DFT results

At the GLLB-SC level, CaMgPF (P4/nmm) (remark: doubtful) shows a hole mass (harmonic mean over directions) of 0.742 m_e. According to r2SCAN, ordered Sn0.25Ge0.125Si0.625 (Ima2) (remark: doubtful: the gap is so narrow that the bands may be inverted) has a hole mass (harmonic mean over directions) of 0.152 m_e. According to PET-OMAD-S (machine-learned potential), Cd3Lu4Ga (P4/mmm) has a shear modulus (Hill average) of 26.26 GPa, a Young's modulus (Hill average) of 69.88 GPa, an elastic constant C11 of 85.69 GPa, an elastic constant C12 of 58.76 GPa, an elastic constant C13 of 61.64 GPa and an elastic constant C33 of 82.05 GPa. At the MS-PBEl level, FePbGe (P42/mcm) shows a density of states within about 0.4 eV of the Fermi level of 0.552 states/eV per atom, a spin polarisation near the Fermi level of -22.31 % and a largest spin moment on one atom of 2.582 μB. According to HSE06, Ga3Sc5N7P (P3m1) has a calculated smallest direct gap of 0.633 eV. At the HSE06 level, AgNa4Cl5 (Immm) shows a calculated band gap of 4.23 eV. At the HSE06 level, YSeH (P-6m2) shows an onset of strong absorption (10 per μm) of 3.753 eV, a reflectance at 589 nm of 23.36 %, a refractive index at 589 nm of 2.871, an extinction coefficient at 589 nm of 0.000, a refractive index at 193 nm of 2.516 and an extinction coefficient at 193 nm of 2.320. According to HSE06, Ta3Pb3C4Ge2 (Pmm2) has a density of states within about 0.4 eV of the Fermi level of 0.369 states/eV per atom. In experiments on C10H24N2NiO6 (C2), a = 9.85, b = 6.428, c = 13.097 Å (single crystal, 150 K, single-crystal X-ray diffraction, on the paper's own axes). According to r2SCAN+rVV10, C10H24N2NiO6 (C2) (under an applied pressure of 3 GPa) has a lattice constant a of 9.301 Å, a lattice constant b of 5.752 Å, a lattice constant c of 12.37 Å, a density of 1.740 g/cm³, a mean distance to the nearest neighbour of 1.110 Å and a shortest distance from Ni to its first shell of neighbours of 2.024 Å. According to r2SCAN+D3(BJ), BaSr2Ca3 (P4/mmm) (+1% biaxial strain in the (100) plane) has a volume of 49.9 Å³ per atom. According to r2SCAN, TlRbLa2O4 (P-6m2) (on the lattice of CsRbLa2O4) has a shear modulus (Hill average) of 21.51 GPa, a Young's modulus (Hill average) of 57.53 GPa, an elastic constant C11 of 129.4 GPa, an elastic constant C12 of 63.39 GPa and an elastic constant C13 of 21.12 GPa. According to PBEsol, Na2Zn2SbAs (P-4m2) (remark: without LO-TO splitting) has a highest zone-center phonon of 244 cm⁻¹. According to GW (G0W0@r2SCAN), Sc2H2FBr3 (P3m1) (applied [11-20]–[0001] shear of +4.5%) has a calculated band gap of 4.90 eV. At the MACE-MPA-0+D3(BJ) (machine-learned potential) level, Ga2Al2BAs5 (P1) (ordered P1 structure with 53% unlike-atom pairs) shows a formation energy of -0.20 eV per atom. According to r2SCAN, orthorhombic potassium aluminate (biaxially strained by +0.8% in the (001) plane) (remark: doubtful) has a hole mass (harmonic mean over directions) of 4.317 m_e. At the LDA level, FeCoMnNi (P2/m) (on the lattice of FeCoPtNi) shows a density of states within about 0.2 eV of the Fermi level of 1.819 states/eV per atom, a mean Fermi velocity of 1.964 10⁵ m/s, a spin polarisation near the Fermi level of 11.08 % and a largest spin moment on one atom of 2.372 μB. According to r2SCAN, VCrPt6 (P4/mmm) (+1.5% biaxial (001) strain at constant perpendicular cell length) has a density of states within about 0.2 eV of the Fermi level of 0.987 states/eV per atom, a spin polarisation near the Fermi level of 44.45 %, a largest spin moment on one atom of 3.436 μB, an energy relative to the unstrained cell of 11.03 meV/atom and a mean in-plane stress, positive in tension of 7.444 GPa. According to MACE-MPA-0+D3(BJ) (machine-learned potential), lithium perrhenate (LiReO4) (I41cd) has a lowest optical phonon at the zone centre (negative if imaginary) of 27.75 cm⁻¹. According to PBEsol, MgScRhPt (P-42m) (remark: doubtful) has an energy relative to the F-43m order of -9.854 meV/atom. According to BEEF-vdW, Ni3Sn2Sb (Cmcm) has a density of states within about 0.4 eV of the Fermi level of 0.518 states/eV per atom. At the HISS level, VCo5Al2 (R-3m) (remark: doubtful: the run may have ended in a false, metastable or unconverged electronic or spin state) shows a density of states within about 0.2 eV of the Fermi level of 0.331 states/eV per atom, a spin polarisation near the Fermi level of -17.44 % and a largest spin moment on one atom of 2.196 μB. At the r2SCAN level, ZnBi2O6 (Pnnm) shows a formation energy of -1.04 eV per atom. According to AM05, ZrNi4S4 (I-42m) has a formation energy of -0.48 eV per atom. At the r2SCAN+rVV10 level, SrPbCl6 (R-3m) (keeping the SrPtCl6 lattice) shows an electron effective mass of 0.20 electron masses.